According to LDA, tetragonal Ti2RuMo (P4/mmm, #123) (remark: without LO-TO splitting) has a highest-frequency Γ mode without LO–TO splitting of 338 cm-1.
At the PBEsol level, hcp Cd (P6_3/mmc, #194) shows a mean atomic volume of 21.1 Å³ per atom. When Cd (P63/mmc) is measured, the volume is 21.59 Å³/atom (diffraction).